DFT results

orthorhombic ZrSnO4 [Cmmm], -3% (010) biaxial strain
functional: GGA-PBE
remark: without LO-TO splitting
highest Γ-point phonon frequency: 796 cm⁻¹

TaN [P63/mmc]
functional: PET-OMat-S (machine-learned potential)
remark: without LO-TO splitting
highest Γ-point phonon frequency: 626 cm⁻¹

rhombohedral ordered Hg0.5Zn0.5Te [R3m], +2.4% (0001) biaxial strain
functional: GGA-PBEsol
remark: without LO-TO splitting
highest Γ-point phonon frequency: 173 cm⁻¹

orthorhombic SiSe2, -1.5% (100) biaxial strain
functional: r2SCAN+D3(BJ)
remark: without LO-TO splitting
highest Γ-point phonon frequency: 514 cm⁻¹
lab value: unstrained SiSe2 (bulk chain structure of edge-sharing tetrahedra, Ibam): highest zone-centre phonon 515 cm⁻¹ (Raman)

tetragonal MnSi2 [I4/mmm]
functional: GGA-PBE
remark: without LO-TO splitting
highest Γ-point phonon frequency: 485 cm⁻¹

Sr2AsF [P4/mmm], -3% biaxial strain in the (001) plane, other dimensions held
functional: GGA-PBEsol
remark: without LO-TO splitting
highest Γ-point phonon frequency: 303 cm⁻¹

ZrS2, sheet, +3% biaxial strain in its plane
functional: GFN1-xTB (tight binding)
remark: without LO-TO splitting
highest Γ-point phonon frequency: 334 cm⁻¹

orthorhombic GaAlAsSb [Pmm2], -2% (001) biaxial strain
functional: LDA
remark: without LO-TO splitting
highest Γ-point phonon frequency: 363 cm⁻¹

Cu2GaAlO4 [P-3m1]
functional: GGA-PBEsol
remark: without LO-TO splitting
highest Γ-point phonon frequency: 775 cm⁻¹

trigonal ordered In0.25Ga0.75S [P3m1]
functional: PET-MAD-S 1.6+D3(BJ) (machine-learned potential)
remark: without LO-TO splitting
highest Γ-point phonon frequency: 352 cm⁻¹

GeSb2S4 [I-4m2]
functional: SevenNet-l3i5 (machine-learned potential)
remark: without LO-TO splitting
highest Γ-point phonon frequency: 217 cm⁻¹

Cd2SSe [P3m1], +1.5% uniaxial strain along [0001]
functional: PET-OMAD-S (machine-learned potential)
remark: without LO-TO splitting
highest Γ-point phonon frequency: 257 cm⁻¹

ottemannite Sn2S3 [Pnma], +3% (010) biaxial strain, out-of-plane dimension fixed
functional: rVV10
remark: without LO-TO splitting
highest Γ-point phonon frequency: 286 cm⁻¹

tetragonal Zn4TeSe2S [P-42m]
functional: PET-OMat-S+D3(BJ) (machine-learned potential)
remark: without LO-TO splitting
highest Γ-point phonon frequency: 275 cm⁻¹

Sc3InN4 [Pm-3m], -0.8% biaxial strain in the (001) plane
functional: GGA-PBE
remark: without LO-TO splitting
highest Γ-point phonon frequency: 534 cm⁻¹

TiSe2, two-dimensional structure, -3% in-plane biaxial strain
functional: vdW-DF-cx
remark: without LO-TO splitting
highest Γ-point phonon frequency: 316 cm⁻¹

CdHgS2 [P3m1]
functional: PET-OMat-S (machine-learned potential)
remark: without LO-TO splitting
highest Γ-point phonon frequency: 274 cm⁻¹

NbMo2 [P-3m1], +3.6% biaxial strain in the (0001) plane, other dimensions held
functional: r²SCAN
remark: without LO-TO splitting
highest Γ-point phonon frequency: 204 cm⁻¹

Sb3As [R-3m], +1.5% biaxial strain in the (0001) plane
functional: LDA
remark: without LO-TO splitting
highest Γ-point phonon frequency: 170 cm⁻¹

VS2, two-dimensional structure, +2% in-plane biaxial strain
functional: GGA-PBE
remark: without LO-TO splitting
highest Γ-point phonon frequency: 410 cm⁻¹

rhombohedral ordered Sn0.5Ge0.5S [R-3m]
functional: MACE-MPA-0 (machine-learned potential)
remark: without LO-TO splitting
highest Γ-point phonon frequency: 235 cm⁻¹

trigonal ordered ZnSe0.5Te0.5 [P3m1]
functional: RPBE
remark: without LO-TO splitting
highest Γ-point phonon frequency: 187 cm⁻¹

NbCu [R-3m]
functional: PET-OMat-S (machine-learned potential)
remark: without LO-TO splitting
highest Γ-point phonon frequency: 221 cm⁻¹

hexagonal AgAl [P-6m2], +0.8% (0001) biaxial strain
functional: GGA-PBE
remark: without LO-TO splitting
highest Γ-point phonon frequency: 248 cm⁻¹